DFT results

[r²SCAN+U] MgFeF4 (Cmmm, orthorhombic): effective mass of electrons along the crystallographic c axis = 3.0 mₑ, electron m* (∥ b) = 4.5 mₑ, electron mass parallel to the a-axis = 5.1 mₑ
[r2SCAN] Sr2Pd4Zn3Ge (P-4m2, tetragonal): theoretical E_gap = 0.00 eV
[r2SCAN] Y2AgGa3 (Cm, monoclinic): zz component of the Ag electric-field-gradient tensor in its principal axis system = 7.46 ×10²¹ V/m², Ag quadrupolar asymmetry parameter ηQ = 0.24
[r²SCAN+U] MnTeO3 (manganese tellurite) (Pnma, orthorhombic): per-atom electron population of the occupied O(2p) states = 5.1, barycentre of the filled part of the O 2p band referenced to the valence band edge Ev = -3.57 eV
[r2SCAN] MgHfRhPt (F-43m, cubic): bare Drude plasma energy = 6.07 eV, lowest plasmon excitation energy = 12.28 eV, plasmonic figure of merit −ε′/ε″ at 633 nm = 0.50, solar absorptivity of the opaque material = 39 %, visible light transmittance of a 10 nm film = 49 %, average interband contribution to Im(ε) in the 800–2500 nm range = 23
[r2SCAN] TaFeB (P-62m, hexagonal): per-atom electron population of the occupied Ta(5d) states = 3.9, centroid of the occupied Ta 5d PDOS (EF = 0) = -3.38 eV, per-atom electron population of the occupied Fe(3d) states = 6.8, centroid of the occupied Fe 3d PDOS (EF = 0) = -2.51 eV, per-atom electron population of the occupied B(2p) states = 2.7, centroid of the occupied B 2p PDOS (EF = 0) = -3.92 eV
[HSE06] RbLiO (Pnma, orthorhombic): theoretical smallest direct gap = 3.90 eV, bandgap calculated with spin–orbit coupling (SOC) = 3.85 eV
[r2SCAN] Sr2Pt3AuAs4 (P-4m2, tetragonal): real part of the relative permittivity at 633 nm = -3.4, ε2 at 633 nm = 9.8
[r2SCAN] AgCoSe2 (R3m, rhombohedral): r2SCAN Eg w/o SOC = 0.24 eV
[r2SCAN] La3NiAl4 (Pmmn, orthorhombic): bare Drude plasma energy = 2.50 eV, minimum Drude plasma frequency over polarization directions = 2.21 eV, lowest plasmon excitation energy = 12.37 eV, plasmonic figure of merit −ε′/ε″ at 633 nm = 0.06, solar absorptivity of the opaque material = 42 %, visible light transmittance of a 10 nm film = 22 %
[r²SCAN+rVV10] C6H6AgBF4N4 (Pc, monoclinic): volume = 10.4 Å³ per atom [experiment: volume 11.36 Å³/atom (298 K, diffraction)]
[r2SCAN] CaMgZn (Cmcm): colour parameter L* = 90, a* = -2, CIE 1976 b* coordinate = 4, C* = 5
[r2SCAN] Mn15Co4Ga (P4/mmm, tetragonal): formation energy from the elements = -0.09 eV per atom
[r2SCAN] Sc2RuSn (P4/mmm): Sc 3d partial density of states at the Fermi level per eV per Sc atom = 0.21, Ru 4d partial density of states at the Fermi level per eV per Ru atom = 0.24, Sn 5s partial density of states at the Fermi level per eV per Sn atom = 0.081, Sn 5p partial density of states at the Fermi level per eV per Sn atom = 0.29
[r2SCAN] Ti2NbTe (P4/mmm): DOS(EF) = 0.67 per eV per atom
[r2SCAN] SrCaZn2 (R3m): elastic constant C11 = 51.3 GPa, elastic constant C12 = 19.2 GPa, elastic constant C13 = 13.2 GPa, elastic constant C33 = 23.5 GPa, elastic constant C44 = 8.1 GPa, elastic constant C14 = 4.2 GPa
[r2SCAN] Zn5Al7 (Pmm2): volume = 15.4 Å³ per atom
[r2SCAN] CsZn2(BO3)F2 (cesium zinc borate fluoride) (R32, rhombohedral): per-atom electron population of the occupied O(2p) states = 5.2, barycentre of the filled part of the O 2p band referenced to the valence band edge Ev = -3.19 eV, per-atom electron population of the occupied F(2p) states = 5.8, barycentre of the filled part of the F 2p band referenced to the valence band edge Ev = -2.05 eV
[r²SCAN+rVV10] C16H11BrO2 (P-1): hole mass along an axis tilted 5° from [1−10] = 2.3 mₑ, mh* along [110] = 4.7 mₑ
[r2SCAN] RbRhUS3 (Cmcm): per-atom electron population of the occupied Rb(4p) states = 6.0, centroid of the occupied Rb 4p PDOS (EF = 0) = -11.49 eV, per-atom electron population of the occupied Rh(4d) states = 8.1, centroid of the occupied Rh 4d PDOS (EF = 0) = -2.43 eV, per-atom electron population of the occupied U(6d) states = 2.8, per-atom electron population of the occupied U(5f) states = 2.9
[r2SCAN] V4CrIr5 (P4/mmm): magnetization M = 0.00 μ_B/atom
[r2SCAN] NbRh (Pmma): shear modulus G = 69.3 GPa, elastic modulus = 189 GPa, Poisson's ratio (μ) = 0.37, density ρ = 10.4 g/cm³, bulk modulus = 235 GPa, universal anisotropic index = 0.78
[r²SCAN+U] Ca2ZnMnO5 (Cmc2_1, orthorhombic): electron mass parallel to the a-axis = 0.65 mₑ, effective mass of electrons along the crystallographic c axis = 0.96 mₑ
[r²SCAN+rVV10] C7H3CdNO4 (P2_1/c, monoclinic): elastic constant C44 = 8.1 GPa, elastic constant C55 = 7.2 GPa, elastic constant C66 = 23.7 GPa, elastic constant C15 = -7.1 GPa, elastic constant C25 = -4.3 GPa, elastic constant C35 = -2.5 GPa